r²SCAN gives Na2SrSiO4 (space group I-42m) a CBM effective mass of 0.44 mₑ. PBEsol gives half-Heusler TiPtGe (space group F-43m) (-1.6% (001) biaxial strain) a lowest Γ-point phonon frequency excluding acoustic modes (imaginary reported as negative) of 199.6 cm-1. HSE03 gives Zr3ZnC (space group Pm-3m) (remark: without LO-TO splitting) an ω_max(Γ) of 625 cm-1. r²SCAN gives Sc2AgGa3 (space group Pmm2) (at 4 GPa) an electronic density of states near the Fermi level (within about 0.2 eV) of 0.501 states/eV per atom. PBEsol gives Mg2ZnBi2 (space group P3m1) a lowest Γ-point phonon frequency excluding acoustic modes (imaginary reported as negative) of 43.63 cm-1. Experimentally, unstrained AlSb (F-43m) has a thermal conductivity of 0.56 W/(cm K). Experimentally, unstrained AlSb (sphalerite, F-43m) has a thermal conductivity of 60 W/(m K) (300 K). Experimentally, unstrained AlSb (zincblende, F-43m) has a thermal conductivity of 0.56 W/(cm K) (300 K). PBEsol gives wurtzite AlSb (-0.75% (0001) biaxial strain) a lowest Γ-point phonon frequency excluding acoustic modes (imaginary reported as negative) of 43.69 cm-1, a directionally averaged lattice thermal conductivity κ_L at 300 K of 31.56 W/(m·K), a lattice thermal conductivity perpendicular to the c axis at 300 K of 31.16 W/(m·K), a lattice thermal conductivity in the c direction at 300 K of 32.37 W/(m·K) and a mean phonon thermal conductivity κ_ph at 300 K, excluding phonon-isotope scattering of 32.15 W/(m·K). r²SCAN predicts that GeSiC (space group Cm) has an a-axis lattice constant of 11.36 angstrom, a b lattice parameter of 3.364 angstrom, a cell length c of 4.929 angstrom, a mass per unit volume of 4.395 g/cc, an average distance from each atom to its closest neighbor of 1.853 angstrom and a ∠(a, c) of the conventional cell of 115.2 degrees. PBEsol predicts that NaKSe (space group P4/nmm) has a CBM effective mass of 0.24 mₑ. optB86b-vdW predicts that Ca2ScN3 (space group Immm) has a heat of formation of -1.04 eV atom⁻¹. TASK predicts that Tl2ICl (space group Amm2) (-1% (001) biaxial strain) has a calculated minimum direct energy gap of 3.262 eV. MGGAC predicts that MnSe (space group I-4m2) has a magnetization M of 0.00 μB per atom. PBEsol predicts that GdVO4 (space group P2/c) (fixed GdTaO4 cell) has a highest spin magnetic moment among all atomic sites of 6.881 μ_B. In experiments on MgAl2C2 (P-3m1), the volume is 11.49 Å³/atom (298 K, diffraction). r²SCAN predicts that T2-MgAl2C2 has a volume of 11.4 A^3/atom. r2SCAN+SOC gives Ir3Cu (space group Pmmm) a volume of 13.6 A^3/atom. r²SCAN gives Au3Cu5 (space group Cmmm) (at 3 GPa) an electronic density of states near the Fermi level (within about 0.2 eV) of 0.281 states/eV per atom. PBEsol gives Cd4SnTe5 (space group Immm) (fixed Pb4SnTe5 cell) (remark: without LO-TO splitting) an ω_max(Γ) of 98 cm-1.